Task: estimate the r2SCAN+rVV10 result for HgSe in C2/c.
Answer: atomic volume 27.6 Å^3/atom
When HgSe (F-43m) is measured, the volume is 28.07 Å³/atom (diffraction).

Task: estimate the r2SCAN result for NbOsSb in Pnma, No. 62.
Answer: bulk modulus 168 GPa

Task: estimate the HSE06 with spin-orbit coupling where it matters, at 300 K result for BeSi4O9 in C2, No. 5.
Answer: HSE06 electron DOS mass 0.50 m_0

Task: estimate the PBEsol result for Sc5Mg2Hf2Ga4B16 in R-3m.
Answer: mass density 5.55 g/cc and density of states at the Fermi level 0.24 per eV per atom